First-principles data

SevenNet-0 (machine-learned potential) run on ordered Ga0.4Al0.6As (R3m, no. 160) finished: lowest optical phonon at the zone centre (negative if imaginary) = 46.83 cm⁻¹
PBE+D3(BJ) run on hexagonal close-packed Zn finished: density = 7.618 g/cm³, lattice constant a = 2.629 Å, mean distance from the Zn site to its 12 nearest neighbours = 2.726 Å [lab value: density = 7.13 g/cm³ (distorted hcp), a = 2.665, c = 4.947 Å (hcp, 298 K)]
GFN1-xTB (tight binding) run on GaAs (Fm-3m, no. 225), using the InAs cell parameters finished: shear modulus (Hill average) = 21.11 GPa, Young's modulus (Hill average) = 57.55 GPa, elastic constant C11 = 117.8 GPa, elastic constant C12 = 46.27 GPa, elastic constant C44 = 14.61 GPa, Poisson's ratio (Hill average) = 0.363 [lab value: unstrained GaAs (F-43m): Young's modulus = 116 GPa; unstrained GaAs (sphalerite, F-43m): Poisson's ratio = 0.29; unstrained GaAs (zincblende, F-43m): shear modulus = 48.8 GPa (isotropic polycrystal average)]
LAK run on La2YAlO6 (Fm-3m) finished: computed band gap = 3.4 eV
HSE06@PBE run on ordered In1.5Ga0.5O3 (R3, no. 146), -2% isotropic strain within the (0001) plane finished: computed smallest direct gap = 2.802 eV
SevenNet-0 (machine-learned potential) run on ordered In0.5Al1.5O3 (Cm, no. 8), -0.5% isotropic strain within the (001) plane finished: energy relative to the unstrained cell = 0.508 meV/atom, mean in-plane stress, positive in tension = -1.498 GPa
r2SCAN+rVV10 run on Al2B4N5P (P3m1, no. 156) finished: computed band gap = 0.0 eV
PBE+D3 run on wurtzite GaN (P6_3mc, no. 186) (remark: without LO-TO splitting) finished: top optical phonon = 665 cm⁻¹ [lab value: highest zone-centre phonon = 692 cm⁻¹ (300 K, inelastic x-ray scattering)]
DFT-PBE run on ordered MoSe0.25Te1.75 (P3m1, no. 156), +1% isotropic strain within the (0001) plane finished: hole mass (harmonic mean over directions) = 1.313 m_e
rSCAN run on Sn3S2Se (C2/m), +2% uniaxial strain along [001] finished: hole mass (harmonic mean over directions) = 0.130 m_e
PBE+D3(BJ) run on KInSn (F-43m, no. 216) (remark: doubtful) finished: density of states within about 0.2 eV of the Fermi level = 0.064 states/eV per atom
PET-OMat-S (machine-learned potential) run on ordered HgS0.25Se0.75 (P3m1, no. 156) finished: bulk modulus = 43 GPa
DFT-PBE run on Al2CTe (R3m) finished: energy of formation = 0.0 eV per atom
HSE06@PBE run on beta-Ga2O3 (C2/m, no. 12) finished: computed band gap = 4.0 eV [lab value: band gap = 4.9 eV (direct)]
PET-OMat-S (machine-learned potential) run on AuAsO2 (R-3m, no. 166) finished: shear modulus (Hill average) = 22.28 GPa, Young's modulus (Hill average) = 62.39 GPa, elastic constant C11 = 123.6 GPa, elastic constant C12 = 61.65 GPa, elastic constant C13 = 101.0 GPa, elastic constant C33 = 270.3 GPa
PBE0 run on MgCaZnO3 (P3m1, no. 156) finished: computed band gap = 4.1 eV
DFT-PBEsol run on YTaO4 (I-4m2) finished: computed band gap = 2.5 eV [lab value: YTaO4 (P2/c): optical gap = 5.1 eV (at an unstated temperature, from absorption and luminescence, on a powder)]
PET-OMat-S (machine-learned potential) run on CoNi7Si3Ge (Pm, no. 6) (remark: without LO-TO splitting) finished: top optical phonon = 386 cm⁻¹
GFN1-xTB (tight binding) run on ordered In0.5Ga1.5O3 (Cm, no. 8), +1.5% isotropic strain within the (010) plane finished: volume = 12 Å³ per atom
HSE06@PBE run on ordered Ga0.75Al0.25P0.75As0.25 (Cm, no. 8) finished: computed band gap = 2.1 eV
DFT-HSE06 run on Cu2CdSnO4 (P-3m1, no. 164) finished: largest spin moment on one atom = 0.215 μB
vdW-DF-cx run on VNiCu (Imm2, no. 44), +3% uniaxial deformation along [001] (remark: doubtful: it includes the strain energy of another functional's geometry) finished: energy relative to the unstrained cell = 7.230 meV/atom
r2SCANh run on AlTaO4 (P-4m2, no. 115), pressure: 16 GPa finished: computed band gap = 4.4 eV
PET-OMat-S+D3(BJ) (machine-learned potential) run on ordered W0.75Mo0.25Se2 (Pmm2, no. 25), -1.5% uniaxial deformation along [010] finished: volume = 20 Å³ per atom
HSE06@PBE run on HfSn2S5Se, 2D sheet, ε_biax = +1.5% in plane (remark: doubtful) finished: ionization potential = 7.0 eV
MACE-MPA-0 (machine-learned potential) run on Co4Al3Fe (P4/mmm, no. 123) finished: lowest optical phonon at the zone centre (negative if imaginary) = 166.2 cm⁻¹
PBE+D3(BJ) run on AlBNAs (P-6m2, no. 187) (remark: doubtful) finished: hole mass (harmonic mean over directions) = 0.223 m_e
GFN1-xTB (tight binding) run on IrCo3Si4 (R3, no. 146) finished: shear modulus (Hill average) = 62.93 GPa, Young's modulus (Hill average) = 168.3 GPa, elastic constant C11 = 260.9 GPa, elastic constant C12 = 138.1 GPa, elastic constant C13 = 129.9 GPa, elastic constant C33 = 236.3 GPa
DFT-r2SCAN run on ZrPI, 2D sheet, ε_biax = +2% in plane finished: hole mass (harmonic mean over directions) = 2.309 m_e, energy relative to the unstrained cell = 7.590 meV/atom, mean in-plane stress, positive in tension = 1.320 N/m
DFT-PBEsol run on AgSb3 (Pm-3m, no. 221) (remark: doubtful: the k-mesh, or the interpolation on it, may be too coarse) finished: density of states within about 0.2 eV of the Fermi level = 0.619 states/eV per atom, mean Fermi velocity = 6.872 10⁵ m/s
DFT-PBEsol run on chalcopyrite AgGaTe2 (remark: doubtful: the gap is so narrow that the bands may be inverted) finished: hole mass (harmonic mean over directions) = 0.074 m_e
DFT-PBE run on TiW2Ge3Si3 (Cm, no. 8) finished: density of states within about 0.2 eV of the Fermi level = 0.307 states/eV per atom